Computed values

Crystal	Space group	Theory	Shear modulus [GPa]	Young's modulus [GPa]	experiment
orthorhombic U8VMo2Tc	#47	r2SCAN+rVV10	100	257	-
rhombohedral Ta3C2N	#166	r2SCAN	211	524	-
cubic NaFe4P12	#204	r2SCAN	110	263	-
monoclinic Ba3As	#12	r2SCAN+rVV10	6	16	-
tetragonal LaCuAsO	#129	r2SCAN	42	108	-
trigonal Y2TeO6	#150	r2SCAN	49	131	-
Li2VO3	C2/c	r2SCAN+U	79	192	-
tetragonal Li12Ca2La2Te3	#129	PBEsol	13	33	-
tetragonal CaCu2O2	#141	r2SCAN+U	33	90	-
hexagonal MgB2	-	r2SCAN	128	300	shear modulus 115.6 GPa (polycrystal, 295 K, resonant ultrasound spectroscopy), Young's modulus 272.5 GPa (ceramic, resonant ultrasound spectroscopy)
rhombohedral Na3Sc2Se3	#166	r2SCAN	12	30	-
orthorhombic Cs2MoO4	-	r2SCAN+U	7	20	-